crystal, space group, theory, remark, atomic volume [Å³ per atom], experiment
monoclinic ordered Sn0.25Si0.5Ge0.25, "Cm, #8", DFT (PBE), -, 25, -
Hf2ZrTiO8, I-4, DFT (PBEsol), -, 11, -
monoclinic WMoN, "P2/m, #10", DFT (r2SCAN), -, 12, -
monoclinic Hf2TiMoSi8, "P2, #3", AM05, -, 15, -
tetragonal Sr2ZrSnO6, "P4/m, #83", MACE-MPA-0+D3(BJ) (machine-learned potential), -, 14, -
Y2ScAlN4, R-3m, SevenNet-0 (machine-learned potential), -, 12, -
monoclinic PdNb2S6, "C2/m, #12", rev-vdW-DF2, -, 19, -
monoclinic CaZrNb2O8, "C2, #5", DFT (PBE), -, 12, -
FeB-type titanium monosilicide, "Pnma, #62", PET-OMAD-S (machine-learned potential), -, 15, -
L11 PtCu, "R-3m, #166", DFT (PBE), -, 14, -
TaVO5, P1, DFT (PBEsol), -, 13, TaVO5 (Pnma): volume = 16.19 Å³/atom (diffraction)
tetragonal RhPt, "P4/mmm, #123", DFT (PBE), -, 15, -
monoclinic WTaSTe3, "Pm, #6", DFT (PBE), doubtful: it relaxed to a cell whose proportions differ from the given one's by over 8%, 27, -
trigonal CoI2 (cobaltous iodide), "P-3m1, #164", rev-vdW-DF2, -, 27, -
monoclinic Pd3Ni3Ge2Si, "Pm, #6", DFT (PBE), -, 14, -
trigonal ordered Cd0.5Mg0.5Te, "P3m1, #156", MACE-MPA-0+D3(BJ) (machine-learned potential), -, 34, -
monoclinic In2AlGaO6, "Cm, #8", DFT (PBE), -, 12, -
cubic AgPb3, "Fm-3m, #225", rSCAN, -, 28, -
orthorhombic In2AlGaP3As, "Pmm2, #25", DFT (r2SCAN), -, 24, -
Rb2MgZnF6, P4/mmm, PET-MAD-S 1.6 (machine-learned potential), -, 14, -
orthorhombic GeSc2SeTe2S, "Imm2, #44", DFT (PBEsol), -, 25, -
Ag, Fm-3m, SevenNet-0 (machine-learned potential), -, 18, volume = 17.06 Å³/atom (diffraction)
trigonal Al2O3 (aluminum(III) oxide), "P3121, #152", rigid-ion Morse (force field), -, 9, "Al2O3 (R-3c): volume = 8.49 Å³/atom (298 K, diffraction)"
Na2Sr6BiSbO12, R-3, SevenNet-0+D3(BJ) (machine-learned potential), -, 15, -
MoSi2-type Hf2Cu, "I4/mmm, #139", DFT (LDA), -, 18, volume = 18.64 Å³/atom (diffraction)
cubic LiCdPtSn, "F-43m, #216", DFT (r2SCAN), -, 18, -
trigonal CaZn2Sb2, "P-3m1, #164", PET-OMat-S (machine-learned potential), -, 26, volume = 25.50 Å³/atom (diffraction)
cubic Nb6PbSi, "Pm-3, #200", DFT (LDA), -, 17, -
orthorhombic PbBiFeTiO6, "Imm2, #44", BLYP, -, 15, -
HfZr3Si3Ge, Pm, DFT (PBE), -, 18, -
rhombohedral C (carbon), "R-3, #148", PET-OMAD-S (machine-learned potential), -, 6, "C (Fd-3m): volume = 5.67 Å³/atom (323 K, diffraction)"
PtPb4, Ccce, PET-OMAD-S (machine-learned potential), -, 27, PtPb4 (P4/nbm): volume = 26.55 Å³/atom (diffraction)